First-principles data

crystal; symmetry; system; theory; remark; result; measured
tetragonal Nb7Ta; P4/mmm; -; HSE06; without LO-TO splitting; highest zone-center phonon frequency 212 cm⁻¹; -
cubic perovskite Cl3CsMg; Pm-3m; -; PBEsol+D3(BJ); -; volume 24.5 Å³ per atom; -
orthorhombic MoTa2W3; Amm2; -; r²SCAN+SOC; -; volume 16.5 Å³ per atom; -
GeC; R3m; -; r2SCAN; -; volume 11.9 Å³ per atom; -
trigonal MgPb3Se6Sn2; P3m1; -; PET-OMAD-S (machine-learned potential); -; formation energy -0.61 eV per atom; -
Ag2InGaSe2Te2; C2; +3% biaxial strain in the (001) plane, other dimensions held; HSE06; -; computed band gap 0.98 eV; -
cubic O8Sr6Zr; Fm-3m; uniaxial [111] strain of +4.5%, laterally clamped; PBEsol; -; "lowest optical phonon at the zone centre (negative if imaginary) 55.53 cm⁻¹; mean electronic relative permittivity 3.672; long-wavelength refractive index (mean over directions) 1.916; birefringence (extraordinary less ordinary index) 0.019"; -
Ag2PdPt5; Amm2; -; EAM (force field); -; "transverse speed of sound in a polycrystal 1.805 km/s; elastic Debye temperature 245.2 K"; -
beta-Sn; I41/amd; ε_biax = +1% in the (110) plane; r2SCAN; -; volume 28.0 Å³ per atom; unstrained Sn (I41/amd): volume = 27.06 Å³/atom (298 K, diffraction)
SiC; Imm2; -; PBEsol; -; volume 10.8 Å³ per atom; SiC (24-layer polytype, R3m): volume = 10.37 Å³/atom (diffraction)
tetragonal Cl4NRe; I4; under 6 GPa pressure; LDA; without LO-TO splitting; highest zone-center phonon frequency 981 cm⁻¹; -
monoclinic Al2PSb; Cm; fixed Ga2PSb cell; GW (G₀W₀@HSE06); -; computed smallest direct gap 1.776 eV; -
tetragonal BCo2LaSi; I4mm; -; SOGGA; -; volume 14.2 Å³ per atom; -
rhombohedral Cd5SSe3Te; R3m; -; r2SCAN; -; lowest optical phonon at the zone centre (negative if imaginary) 22.04 cm⁻¹; -
orthorhombic Mo3Si2Ti; Fmm2; -; HSE06; -; formation energy -0.45 eV per atom; -
monoclinic Ba2O5Sb2; P21/c; -; HSE06; -; volume 18.2 Å³ per atom; -
orthorhombic F4K3Rb; Cmmm; -; HSE06; -; computed smallest direct gap 8.009 eV; -
tetragonal Hg4S2SeTe; I-42m; -; HSE06; -; formation energy -0.23 eV per atom; -
tetragonal CaIr2NbTi; I-4m2; -; PBEsol; -; resistivity at 300 K 27.3 μΩ cm; -
trigonal GeInSbSe; P3m1; -; r²SCAN+rVV10; -; computed smallest direct gap 0.534 eV; -
tetragonal Pd2TaTi; P4mm; -; vdW-DF3-opt1; -; volume 15.8 Å³ per atom; -
orthorhombic Ge4MoW; Cmmm; under 3 GPa pressure; SCAN+rVV10; -; volume 14.5 Å³ per atom; -
trigonal Hg2S3TeZn2; P3m1; -; PBEsol; -; "shear modulus (Hill average) 17.31 GPa; Young's modulus (Hill average) 47.21 GPa; elastic constant C11 77.16 GPa; elastic constant C12 44.85 GPa; elastic constant C13 42.09 GPa; elastic constant C33 112.3 GPa"; -
tetragonal CuMg2Sc; P4mm; -; LDA; -; formation energy -0.09 eV per atom; -
orthorhombic AuBr3Na4; Cmmm; -; HSE06; -; computed smallest direct gap 2.955 eV; -
tetragonal AlPd2V; P4/mmm; -; PBEsol; without LO-TO splitting; highest zone-center phonon frequency 317 cm⁻¹; -
MgZn3O4; P-4m2; -; BLYP; without LO-TO splitting; highest zone-center phonon frequency 568 cm⁻¹; -
orthorhombic AuB2Nb2; Cmmm; -; r2SCAN; -; formation energy -0.59 eV per atom; -
orthorhombic Al3GaO10Si2; Pnn2; -; r²SCAN+rVV10; -; computed band gap 5.16 eV; -
rhombohedral Al2SSe; R3m; -; PBEsol+D3; -; "elastic constant C13 12.49 GPa; elastic constant C33 40.01 GPa; elastic constant C44 11.18 GPa; Poisson's ratio (Hill average) 0.247"; -
beta-As2Te3; R-3m; -3% uniaxial strain along [0001]; rVV10; -; lowest optical phonon at the zone centre (negative if imaginary) -53.52 cm⁻¹; -
tetragonal C2TaZr; P4mm; fixed TiTaC2 cell; r2SCAN; -; computed band gap 0.00 eV; -